Calculated properties

Formula	Space group	Theory	Remark	Result	expt.
Y₅LiSe₈	F4̄3m, cubic	r2SCAN+rVV10	-	volume 28.8 Å^3/atom	-
RhMnTi₂	P4/mmm, tetragonal	r2SCAN	-	C11 394 GPa; C12 109 GPa; C13 114 GPa; C33 394 GPa; C44 79.1 GPa; C66 78.2 GPa	-
ordered K₂AuI₀.₅Br₀.₅	P2/m, monoclinic	r2SCAN+rVV10	-	heat of formation -0.98 eV per atom	-
SnAl₂Sr₃Si	Imm2, orthorhombic	r2SCAN	-	real part of the relative permittivity at 633 nm 11; imaginary part of the dielectric constant at a wavelength of 633 nm 13	-
C₁₀H₁₄CdN₄O₄	P1̄, triclinic	r2SCAN+rVV10	-	Cd 4d PDOS per atom integrated over occupied states 10; cadmium 4d band centre (filled states only, valence band top at zero) -5.94 eV; C 2p PDOS per atom integrated over occupied states 2.7; carbon 2p band centre (filled states only, valence band top at zero) -4.35 eV; O 2p PDOS per atom integrated over occupied states 4.8; oxygen 2p band centre (filled states only, valence band top at zero) -2.76 eV	-
AgBiMo4O14	I4	r2SCAN + SOC	-	spin-splitting energy ΔE (VB) 21 meV; valence-band spin-splitting coefficient α 0.10 eV Å; spin-splitting energy ΔE (CB) 110 meV	-
Zn₆Eu₁₁As₁₂	C2/m, monoclinic	r2SCAN+rVV10	-	heat of formation -1.15 eV per atom	-
SnSr₂BaCl₈	Pmmm, orthorhombic	r2SCAN+rVV10	-	energy above the convex hull 35 meV per atom; cohesive energy of the solid 4.17 eV per atom; density 3.44 g/cm³; DFT+SOC formation energy -2.494 eV per atom	-
Co₂Zr₃Si₄	C2/m, monoclinic	r2SCAN	-	heat of formation -0.81 eV per atom	-
La4Sb2Te	I-42d	r2SCAN+rVV10	-	modulus of rigidity (G) 30.7 GPa; Young's modulus 78.7 GPa; Poisson's ratio 0.28; density 6.86 g/cm³; inverse volume compressibility 60.8 GPa; universal anisotropy index A^U 0.39	-
Pu₄CeO₁₀	I4/mmm, tetragonal	HSE06	-	theoretical minimum vertical gap between the valence and conduction bands 2.80 eV	-
InPo	R3m, rhombohedral	r2SCAN+rVV10	-	imaginary dielectric function ε_2 (interband only) at 3 eV 21; imaginary dielectric function ε_2 (interband only) at 5 eV 8.4	-
Ni₂Co₅	C2/m, monoclinic	r2SCAN	metallic, and in good metals electrons carry most of the heat	K/G 2.31; speed of longitudinal sound waves 6.16 km s⁻¹; shear sound velocity 3.23 km s⁻¹; mean sound velocity v_m 3.61 km s⁻¹; Debye temperature θ_D 488 K; minimum lattice thermal conductivity 1.4 W/(m K)	-
MnMg₂AsO₆	P1, triclinic	r2SCAN+U	-	C24 24.9 GPa; C25 2.0 GPa; C26 0.5 GPa; C34 18.1 GPa; C35 -13.8 GPa; C36 3.9 GPa	-
Bi₂Mg₂Sr	P3̄m1, trigonal	HSE06 + SOC	-	largest eigenvalue of the hole effective mass tensor 0.32 m0; hole DOS mass m_dh 0.38 m0; N_V (300 K) 5.9e+18 cm⁻³	-
Sr3CaBi2	Ibam	r2SCAN+rVV10	-	volume 37.0 Å^3/atom	-
Y2Mn2B2C	C2/m	r2SCAN	metallic, and in good metals electrons carry most of the heat	K/G 1.67; speed of longitudinal sound waves 6.41 km s⁻¹; shear sound velocity 3.70 km s⁻¹; mean sound velocity v_m 4.11 km s⁻¹; Debye temperature θ_D 509 K; minimum lattice thermal conductivity 1.3 W/(m K)	-
SnNiCu₂S₄	C2, monoclinic	HSE06	-	theoretical bandgap 0.99 eV	SnNiCu2S4 (phase not stated): optical gap 1.35 eV (direct, Cu-rich and Ni-poor film, Tauc plot)
Ir₂RhCo₂Ca₂B₄	Fmmm, orthorhombic	r2SCAN	-	mean interband ε″ (800–2500 nm) 25	-
IrBrCl₂	C2/m, monoclinic	r2SCAN+rVV10	-	average volume of iridium atoms by Bader partitioning 15.3 Å3; average volume of bromine atoms by Bader partitioning 29.1 Å3; average volume of chlorine atoms by Bader partitioning 24.6 Å3	-
YSn2	Cmmm	r2SCAN	-	heat of formation -0.61 eV per atom	YSn2 (Cmcm): formation enthalpy -195 kJ/mol (give or take 0.043, at room temperature, by calorimetry)
AlGaCoO₄	P4₁, tetragonal	r2SCAN+U	-	modulus of rigidity (G) 102 GPa; Young's modulus 264 GPa; Poisson's ratio 0.29; density 5.32 g/cm³; inverse volume compressibility 214 GPa; universal anisotropy index A^U 0.39	-
SnZn₃Cs₂As₄	C222, orthorhombic	r2SCAN + SOC	-	r²SCAN bandgap including SOC 0.00 eV	-
BiCuSrSb	P4/nmm, tetragonal	r2SCAN+rVV10	-	N_4d(E_F) of Sr in states/(eV·Sr atom) 0.34; N_3d(E_F) of Cu in states/(eV·Cu atom) 0.18; N_6s(E_F) of Bi in states/(eV·Bi atom) 0.030; N_6p(E_F) of Bi in states/(eV·Bi atom) 0.51; N_5s(E_F) of Sb in states/(eV·Sb atom) 0.012; N_5p(E_F) of Sb in states/(eV·Sb atom) 0.62	-